First-principles data

CeCuGe [P6_3/mmc] by DFT-r2SCAN → total magnetic moment per atom 0.3 μ_B/atom; vs observed: saturation moment per atom 0.4 μB (powder, 4.2 K, magnetization to 35 T extrapolated to zero field)
CsRbReO4 [I-4] by r²SCAN+rVV10 → total magnetic moment per atom 0.0 μ_B/atom
Ni2Pd3 [C2/c] by DFT-r2SCAN → total magnetic moment per atom 0.5 μ_B/atom
Ni2Pt6Ga [P42/mnm] by DFT-r2SCAN → total magnetic moment per atom 0.3 μ_B/atom
Zr2Co12B7 [P-6] by DFT-r2SCAN → total magnetic moment per atom 0.0 μ_B/atom
Ni4RhGa [P-1] by DFT-r2SCAN → total magnetic moment per atom 0.4 μ_B/atom
RbK2PuI8 [P-1] by r²SCAN+U → total magnetic moment per atom 0.0 μ_B/atom
K3Cd2PdF9 [P-3m1] by DFT-r2SCAN → total magnetic moment per atom 0.0 μ_B/atom
RbPuTe2 [R-3m] by r²SCAN+rVV10 → total magnetic moment per atom 1.2 μ_B/atom
LiCr2S4 [Fd-3m] by DFT-r2SCAN → total magnetic moment per atom 0.7 μ_B/atom
SrMn2Pt3 [P6/mmm] by DFT-r2SCAN → total magnetic moment per atom 0.0 μ_B/atom
CeAu4Si2 [Cmmm] by DFT-r2SCAN → total magnetic moment per atom 0.1 μ_B/atom
VCo6Ga [P4/mmm] by DFT-r2SCAN → total magnetic moment per atom 0.8 μ_B/atom
Ag5Br5Cl2 [P-1] by r²SCAN+rVV10 → total magnetic moment per atom 0.1 μ_B/atom
CsAgIrF6 [C2] by DFT-r2SCAN → total magnetic moment per atom 0.1 μ_B/atom
K2Cu3(SeO3)4 [P-1] by DFT-r2SCAN → total magnetic moment per atom 0.0 μ_B/atom